Simulation summary

formula & symmetry & system & theory & remark & result & measured \\
\hline
Ga$_4$N$_3$As & Pmm2 & - & DFT-LDA & - & E$_{form}$ -0.46 eV atom⁻¹ & - \\
Fe$_5$Ni & P4/mmm & uniaxial [001] strain of +3%, laterally clamped & HISS & not the ground state & calculated bandgap 0.00 eV & - \\
magnesium metasilicate post-perovskite & Cmcm & - & DFT (PBEsol) & - & lowest zone-centre optic mode frequency (negative when imaginary) 207.5 cm⁻¹ & - \\
β-GaSe & P63/mmc & -1.5% uniaxial strain along [1-100] & r2SCAN+D3(BJ) & without LO-TO splitting & highest-frequency Γ mode without LO–TO splitting 313 cm⁻¹ & unstrained GaSe (hexagonal layered (beta), P63/mmc): highest zone-centre phonon = 306.4 cm⁻¹ (single crystal, Raman scattering) \\
LuTiN2 & R-3m & - & r2SCAN+SOC & - & density of states within about 0.2 eV of the Fermi energy 0.337 states/eV per atom; ⟨v$_F$⟩ 5.633 10⁵ m/s & - \\
LiNbOsSn & F$\bar{4}$3m & - & mBEEF & - & hole conductivity effective mass (directional harmonic mean) 0.472 mₑ & - \\
MnWB$_4$ & Immm & - & PET-OMat-S (machine-learned potential) & - & volume per atom 8.4 Å3/atom & - \\
BaLaZr$_2$O$_5$ & P4/mmm & - & HSE06 hybrid DFT & - & density of states within about 0.2 eV of the Fermi energy 0.131 states/eV per atom & - \\